Computed values

| compound | space group | functional | remark | result | experimental value |
|---|---|---|---|---|---|
| chalcopyrite ZnSiAs2 | I-42d | HSE | - | HSE06 lattice thermal conductivity along the most conductive direction at room temperature 21.24 W/(m·K) | - |
| Y<sub>2</sub>Co<sub>2</sub>In | Cmmm | r²SCAN | - | cell volume per atom 21 Å^3/atom | - |
| Mg<sub>3</sub>Se<sub>2</sub>S | Cmc2<sub>1</sub> | HSE06, of the electrons alone, at long wavelengths | - | birefringence Δn 0.029; RI 2.013 | - |
| ZrNbN | P4/nmm | r²SCAN | - | product of bulk resistivity and electron mean free path 12.6 10⁻¹⁶ Ω m²; best-axis resistivity scaling figure of merit ρ<sub>0</sub> × λ 11.1 10⁻¹⁶ Ω m²; resistivity scaling figure of merit ρ<sub>0</sub> × λ (worst axis) 17.1 10⁻¹⁶ Ω m²; spin polarization P of the electric current (P < 0 for minority spin) 0.00 % | - |
| beta-Fe<sub>2</sub>Mo<sub>3</sub>O<sub>12</sub> | - | derived from displacements and Berry phases for the dielectric response (r²SCAN+U) | - | lowest IR-active phonon frequency 67 cm-1 | - |
| TaSbO5 | C2/c | r²SCAN | - | electronic dielectric permittivity ε<sub>el</sub> (r2SCAN meta-GGA) 4.48 | - |
| Ca<sub>2</sub>LaGeN(100) slab | P4/mmm | r²SCAN | - | vacuum work function 1.8 eV | - |
| Cs<sub>2</sub>ZrSe<sub>3</sub> | Cmcm | DD-RSH-CAM with spin-orbit coupling | - | offset of the lowest direct gap above the band gap calculated with DD-RSH-CAM 0.00 eV | - |
| CaMn<sub>2</sub>P<sub>2</sub> | P-3m1 | r²SCAN | - | total magnetic moment per atom 0.0 μB/atom | - |
| La<sub>5</sub>Sn<sub>4</sub> | Cmce | r²SCAN | the magnetic order is undecided | largest atomic magnetic moment 0.12 μB; μ<sub>0M</sub> 0.03 T; unsigned degree of spin polarisation at E<sub>F</sub> 36 % | - |
| YMg<sub>2</sub>Au<sub>3</sub>(11-20) slab | P-3m1 | r²SCAN | - | vacuum work function 3.8 eV | - |
| Bi<sub>4</sub>GeTe<sub>7</sub> | P-3m1 | HSE06+D3 | - | ΔH<sub>f</sub> -0.2 eV per atom | formation enthalpy -231.7 kJ/mol (powder, 298 K, EMF of concentration cells) |
| HfSiS | P4/nmm | r²SCAN | - | ΔH<sub>f</sub> -1.3 eV per atom | - |
| Cu2GaAlS4 | I-4 | HSE | - | theoretical minimum direct band gap 2.61 eV; ρ<sub>calc</sub> 3.88 g/cm3; formation energy with respect to competing phases 1 meV atom⁻¹ | - |
| K3Cu3P2 | R-3m | r²SCAN+rVV10 | - | total magnetic moment per atom 0.0 μB/atom | - |
| wurtzite-derived Zn<sub>3</sub>WN<sub>4</sub> | - | HSE | - | lattice thermal conductivity along the most conductive direction at room temperature from the Boltzmann transport equation with HSE06 40.81 W/(m·K) | - |
| HfTe<sub>3</sub> | P2<sub>1</sub>/m | r²SCAN+rVV10, from the Fermi surface | - | mean intraband plasma frequency 3.61 eV | - |
| SrAg<sub>2</sub>Au<sub>4</sub>(101) slab | I4/mmm | r²SCAN | - | vacuum work function 3.0 eV | - |
| Mo<sub>3</sub>P | I-42m | r²SCAN | - | K<sub>0</sub> 270 GPa | - |
| Ta<sub>3</sub>Te<sub>2</sub>(001) slab | I4/mmm | r²SCAN+D4 | - | vacuum work function 3.7 eV | - |
| MoTeS | P-3m1 | optB86b-vdW | - | total magnetic moment per atom 0.0 μB/atom | - |
| ilmenite-type CuVO3 | R-3 | r²SCAN+rVV10 | - | ρ<sub>calc</sub> 5.55 g/cm3; formation energy with respect to competing phases -24 meV atom⁻¹; atomization energy per atom 5.47 eV per atom | - |
| SrYGa<sub>3</sub>O<sub>7</sub>(221) slab | Cmm2 | r²SCAN+rVV10 | - | surface energy per unit area 1.3 J/m² | - |
| Ni34Re3O40 | I4/mmm | r²SCAN+U | - | total magnetic moment per atom 0.0 μB/atom | - |
| SrTiN<sub>2</sub> | P4/nmm | r²SCAN | - | theoretical minimum direct band gap 1.18 eV | band gap 1.63 eV (polycrystal, optical absorption edge) |
| CaAg<sub>2</sub>Ge<sub>2</sub> | I4/mmm | r²SCAN | - | λ × mean-squared phonon energy 76.7 meV²; ω<sub>log</sub> (r2SCAN, with any SOC correction) 12.9 meV | - |
| YBCO (Ba2YCu3O7) | - | GGA-PBEsol | - | cell volume per atom 13 Å^3/atom | volume 13.25 Å³/atom (diffraction) |
| MgPdTe | F-43m | r²SCAN | - | theoretical energy band gap 0.0 eV | - |
| Ti4ON3 | Pm-3m | r²SCAN | - | lowest principal value of ρ<sub>e</sub>-ph at room temperature from r2SCAN with any correction for spin-orbit interaction 27.25 μΩ cm | - |
| As<sub>4</sub>S<sub>5</sub> | P2<sub>1</sub> | r²SCAN+rVV10 | - | cell volume per atom 26 Å^3/atom | As4S5 (P21/m): volume 25.17 Å³/atom (diffraction) |
| Ca<sub>3</sub>YZn<sub>4</sub> | Amm2 | r²SCAN, at 300 K with vibrations | - | phonon-corrected volume V at room temperature from the r2SCAN meta-GGA 25.61 Å^3/atom | - |
| HgCdPCl | Pmma | r²SCAN+rVV10 | - | modulus of rigidity 11 GPa; Young's modulus 29 GPa | - |